[WC] NiZrO₃ (#148): net magnetic moment μ = 0.40 μ_B/atom
[PBEsol] Cr₄Al₃ (#139), (001)-plane biaxial strain: -0.8%: net magnetic moment μ = 0.11 μ_B/atom
[r²SCAN] Sr2Co3O3S2 (Pbam), on the lattice of Sr2Fe3O3S2: net magnetic moment μ = 0.81 μ_B/atom
[PBEsol] AmO2 (Fm-3m), +2.25% biaxial strain in the (001) plane, other dimensions held: net magnetic moment μ = 1.67 μ_B/atom
[PBEsol] GdAuGe (#194): net magnetic moment μ = 2.34 μ_B/atom
[PBEsol] CoNi₄Al₅ (#156): net magnetic moment μ = 0.11 μ_B/atom
[PBEsol] Zr2Cr2CN3 (Imm2): net magnetic moment μ = 0.14 μ_B/atom
[r2SCAN+SOC] NaCrSe₂ (#164), 4.5 GPa: net magnetic moment μ = 0.75 μ_B/atom [observed: NaCrSe2 (R-3m) at ambient pressure: saturation moment per atom 0.75 μB (single crystal, in a saturating field, 2 K, SQUID magnetometry)]
[r2SCAN+SOC] iron distannide (FeSn₂) (#140): net magnetic moment μ = 0.60 μ_B/atom
[LDA (VWN)] Cr₂ZrTiN₄ (#12), uud spin arrangement: net magnetic moment μ = 0.06 μ_B/atom
[mTASK] SmSF (#129): net magnetic moment μ = 1.67 μ_B/atom
[HSE06] MnHgF₂ (#12), (001)-plane biaxial strain: +1%: net magnetic moment μ = 0.00 μ_B/atom
[optB86b-vdW+SOC] Fe2WCSn (P4/mmm), +2% biaxial strain in the (001) plane: net magnetic moment μ = 0.71 μ_B/atom
[r²SCAN] U₂RuC₂ (#139): net magnetic moment μ = 0.39 μ_B/atom
[PBEsol] Fe₄NiGa₂ (#166), (0001)-plane biaxial strain: +0.75%: net magnetic moment μ = 1.19 μ_B/atom
[r²SCAN] BaAu₂VSe₄ (#23), magnetic moments reversed on every other (001) plane: net magnetic moment μ = 0.00 μ_B/atom